Ga3AlSeTe5 (Cm); HSE; calculated band gap: 1.2 eV
CsAgO2 (C2/c); evGW0@r2SCAN; calculated band gap: 3.9 eV
Mg2Ge2PBi3 (C2), under +6.75% shear between [001] and [010]; DFT-LDA (remark: doubtful: the gap is so narrow that the bands may be crossed or inverted); calculated band gap: 0.0 eV
stannite Cu2ZnSiTe4 (I-42m), at 6 GPa; optB88-vdW; calculated band gap: 0.2 eV [expt.: Cu2ZnSiTe4 (tetragonal, I-42m) at ambient pressure: band gap 1.47 eV]
Cd4HgSSe4 (R3m); HSE; calculated band gap: 1.0 eV
Cs2B2ZrO6 (R-3m); B3PW91 (remark: doubtful: it relaxed to a cell whose proportions differ from the given one's by over 8%); calculated band gap: 5.1 eV
TlGaCl2F4 (C2/m); DFT-LDA; calculated band gap: 1.0 eV
BaCuSn3 (I4mm), +1% biaxial strain parallel to (100), zero out-of-plane strain; HSE; calculated band gap: 0.0 eV
FeAs2 (iron diarsenide) (I4/mcm); HISS; calculated band gap: 0.0 eV [expt.: FeAs2 (marcasite/loellingite type, Pnnm): band gap 0.22 eV (thermal gap, from slope Eg/2kT, intrinsic above 170 K, resistivity vs temperature)]
SrSnS2 (Cm), fixed SrSnSe2 cell; vdW-DF; calculated band gap: 1.2 eV
CaBe2PAs (I4mm), fixed SrBe2PAs cell; HSEsol; calculated band gap: 1.3 eV
Cs2SrMnI2Br4 (I4/mmm); HSEsol; calculated band gap: 4.4 eV
MgCdO2 (R3m); PBEsol0; calculated band gap: 2.8 eV
YAgSe2 (P3m1), fixed YAgS2 cell; CAM-B3LYP; calculated band gap: 5.0 eV
RbGdIn2I6 (R3); PBEsol+U+SOC; calculated band gap: 1.9 eV
CsRbH2Se2 (Pm); DD-PBE0; calculated band gap: 5.0 eV
Y4N2O3 (C2/m); DD-RSH-CAM; calculated band gap: 3.7 eV
Ga4Al3P3Sb4 (R3m), under +2.25% shear between [0001] and [1-100]; HSE; calculated band gap: 0.2 eV
BN (boron nitride) (P-6m2), under 3 GPa pressure; GFN1-xTB (tight binding); calculated band gap: 3.8 eV [expt.: BN (P-6m2) at ambient pressure: optical gap 6.04 eV (deep-UV cryogenic micro-photoluminescence of the exciton)]
Au3In (Pmmn); r2SCAN+D3(BJ)-ATM; calculated band gap: 0.0 eV
Cd2Zn3S2Se3 (Imm2); r²SCAN; calculated band gap: 1.5 eV
CdHgSe2 (Pmn21); HSE; calculated band gap: 0.6 eV
CoSn2 (I4/mcm); HISS; calculated band gap: 0.0 eV
Mg2Os2P (P4/mbm); DFT-LDA; calculated band gap: 0.0 eV
NbCu (Pmmn); GGA-PBEsol; calculated band gap: 0.0 eV
TeO3 (P6322); HSE; calculated band gap: 1.8 eV [expt.: TeO3 (VF3-type rhombohedral (phase I, beta-TeO3), R-3c): band gap 3.25 eV (powder)]
Nb2MoRu9 (P-3m1); HSE; calculated band gap: 0.0 eV
NaAlTe2 (I-42d); HSE; calculated band gap: 3.1 eV
PbZn3S4 (P-43m); DD-r2SCANH; calculated band gap: 1.8 eV
Y2O2Te (yttrium oxytelluride) (P-3m1); HSE; calculated band gap: 1.5 eV
CaF2-type cobalt disilicide, uniaxial [111] strain of -1%; LAK; calculated band gap: 0.0 eV
CsRbThSnS4 (P2/m); HSE; calculated band gap: 2.1 eV